Calculated properties

At the HSE06 level, CsO3Cl [R3m] (on the lattice of RbO3Cl) shows a calculated E<sub>g</sub>^dir of 6.827 eV.
At the PBEsol level, antimony selenide [P6<sub>1</sub>] shows a calculated E<sub>g</sub>^dir of 0.986 eV. In the lab, Sb2Se3 (phase not stated) shows a smallest direct gap of 1.17 eV (polycrystal, stoichiometric).
According to r2SCAN, Hf<sub>2</sub>ZrGeO<sub>8</sub> [Pmm2] has a calculated E<sub>g</sub>^dir of 1.604 eV.
At the HSE03 level, BaSr<sub>2</sub>Sn<sub>3</sub>O<sub>6</sub> [C2] (-2.4% (001) biaxial strain) shows a calculated E<sub>g</sub>^dir of 0.561 eV.
At the GW (G0W0@PBE) level, ordered W<sub>0.5</sub>Mo<sub>0.5</sub>SSe [P3m1] (-1.5% (0001) biaxial strain) shows a calculated E<sub>g</sub>^dir of 2.132 eV. As measured, W0.5Mo0.5SSe (alloy, P63/mmc) has an optical gap of 1.74 eV (nanostructure, UV-Vis absorbance).
According to HSE06, cubic lead titanate (5 GPa) has a calculated E<sub>g</sub>^dir of 2.743 eV.
According to r2SCAN, Ga<sub>3</sub>AsSb<sub>2</sub> [I-4m2] has a calculated E<sub>g</sub>^dir of 0.276 eV.
According to LDA, sodium tantalate [Amm2] has a calculated E<sub>g</sub>^dir of 3.125 eV. Measurements on NaTaO3 (Pnma) find a band gap of 3.91 eV.
At the PBEsol level, Pb<sub>3</sub>ZrTi<sub>2</sub>O<sub>9</sub> [Cmmm] (7.5 GPa) shows a calculated E<sub>g</sub>^dir of 2.041 eV.
At the PBE level, ordered InTe<sub>0.5</sub>Se<sub>0.25</sub>S<sub>0.25</sub> [Cm] shows a calculated E<sub>g</sub>^dir of 0.563 eV.
According to HSE06, ScCu<sub>2</sub>GaO<sub>4</sub> [P-3m1] has a calculated E<sub>g</sub>^dir of 3.654 eV.
According to HSE06@PBE, Ga<sub>6</sub>Te<sub>2</sub>Se<sub>3</sub>S [Cm] has a calculated E<sub>g</sub>^dir of 1.479 eV.
According to r2SCAN, monoclinic indium monoselenide [C2/m] (+1.5% axial strain in the [010] direction) has a calculated E<sub>g</sub>^dir of 1.292 eV. As measured, unstrained InSe (hexagonal layered) has a smallest direct gap of 1.4 eV.
According to GW (G0W0@PBE), Li3LaPBi [P3m1] has a calculated E<sub>g</sub>^dir of 1.298 eV.
At the PBE+rVV10L level, Pb2SnTiO6 [P4mm] shows a calculated E<sub>g</sub>^dir of 2.074 eV.
At the PBE level, a two-dimensional structure of Zn<sub>2</sub>NBr (biaxial in-plane strain ε = -2%) shows a calculated E<sub>g</sub>^dir of 0.558 eV.
According to LDA, HfSSe [P3m1] has a calculated E<sub>g</sub>^dir of 1.429 eV.
According to PBE, rock-salt lead telluride [Fm-3m] has a calculated E<sub>g</sub>^dir of 0.830 eV. As measured, PbTe (Fm-3m) has a smallest direct gap of 0.32 eV (rocksalt, 300 K, direct).
At the LDA level, YIn<sub>4</sub>N<sub>5</sub> [C2/m] shows a calculated E<sub>g</sub>^dir of 0.545 eV.
At the PBE level, spinel ZnY<sub>2</sub>Se<sub>4</sub> shows a calculated E<sub>g</sub>^dir of 0.248 eV.
At the PBE level, ordered In<sub>0.5</sub>Ga<sub>0.5</sub>N [R3m] shows a calculated E<sub>g</sub>^dir of 0.283 eV. Measurements on In0.5Ga0.5N (alloy, wurtzite, P63mc) find a band gap of 1.75 eV (film, 295 K, optical absorption).
According to PBE, K<sub>4</sub>ScTaCl<sub>12</sub> [R-3m] has a calculated E<sub>g</sub>^dir of 1.498 eV.
According to r²SCAN+D3(BJ)-ATM, Sc7InN8 [C2/m] (+1% biaxial strain in the (010) plane) has a calculated E<sub>g</sub>^dir of 0.802 eV.
At the GW (G0W0@LDA) level, lithium arsenide [Fm-3m] shows a calculated E<sub>g</sub>^dir of 3.160 eV.